DFT results

[PBEsol] MnMg₃SeTe₃ [Amm2], at 4 gigapascals: largest spin moment on one atom = 4.085 μB
[PBEsol] Na4RuIrO6 [C2], at 2 GPa: largest spin moment on one atom = 1.155 μB
[PBE+U] PdMn₂O₄ [Pbam]: largest spin moment on one atom = 4.570 μB
[HSE06] WMoO₅ [C2/m], C2/m ordered phase, 86% dissimilar pairs: largest spin moment on one atom = 1.081 μB
[LDA] Mn₂OS [R3̄m], collinear AFM, moments changing sign from one (101̄1) plane to the next: largest spin moment on one atom = 4.253 μB, energy relative to the ferromagnetic start = -129.7 meV per Mn atom
[LDA] Pb₂TiTaO₆ [P4/mmm], -0.5% [100] uniaxial strain (remark: doubtful): largest spin moment on one atom = 0.001 μB
[PBE0] CdMn3Se4 [P3m1], +2.4% biaxial strain in the (0001) plane, other dimensions held: largest spin moment on one atom = 4.557 μB
[HSE06] Fe₂AsCl, two-dimensional (2D) nanosheet: largest spin moment on one atom = 3.028 μB
[r2SCAN] Li₂Ba₃V₄O₁₃ [I4/mmm]: largest spin moment on one atom = 0.800 μB
[PBE+U] GdNiTl₄ [Cmcm]: largest spin moment on one atom = 6.960 μB
[PBE+U] CdV₂O₅ [Pmmn]: largest spin moment on one atom = 1.040 μB
[PBE] Cs₄CrPtF₁₂ [R3̄m]: largest spin moment on one atom = 1.611 μB
[r2SCAN] NbCr₂O₆ [Aea2]: largest spin moment on one atom = 2.590 μB
[LDA] Cu₂CoSnS₄ [Fmm2], +3% [010] uniaxial strain: largest spin moment on one atom = 1.721 μB
[PBE+U] Ba₂GdInTe₅ [Cmc2₁]: largest spin moment on one atom = 6.890 μB
[r2SCAN] monoclinic FePO₄: largest spin moment on one atom = 4.150 μB [lab value: FePO4 (Pnma): ordered moment 4.15 μB (for Fe, at 2 K, by neutron diffraction, on a powder)]
[PBE+U] Rb₂K₂V₂O₅ [P2₁/c]: largest spin moment on one atom = 1.860 μB
[PBE] La2ScTiO6 [P4/mmm], at 8 GPa (remark: doubtful): largest spin moment on one atom = 0.149 μB
[PBE+U] Sr₃Co₂O₅F₂ [I4/mmm]: largest spin moment on one atom = 2.070 μB
[PBE] LiCoF₄ [P2₁/c], uniaxially strained by +2% along [100], zero transverse strain (remark: not the ground state): largest spin moment on one atom = 3.115 μB, energy relative to the unstrained cell = 0.518 meV/atom, uniaxial stress, positive in tension = 1.540 GPa [lab value: LiCoF4 (P21/c): ordered moment 3.62 μB (for Co, at 2 K, by neutron diffraction, on a powder)]
[PBEsol] MnGeS₂ [Pmmm]: largest spin moment on one atom = 4.093 μB
[PBE] CuMnO2 [P-1], +1.5% uniaxial strain along [001]: largest spin moment on one atom = 3.549 μB, energy relative to the unstrained cell = 1.343 meV/atom, uniaxial stress, positive in tension = 2.688 GPa [lab value: unstrained CuMnO2 (triclinic, magnetically ordered, P-1): ordered moment 3.05 μB (powder, for Mn, earlier neutron diffraction)]
[vdW-DF-cx] Bi₂CoFeO₆ [R3]: largest spin moment on one atom = 3.665 μB
[PBEsol] CuNi₂O₄ [Fd3̄m]: largest spin moment on one atom = 0.246 μB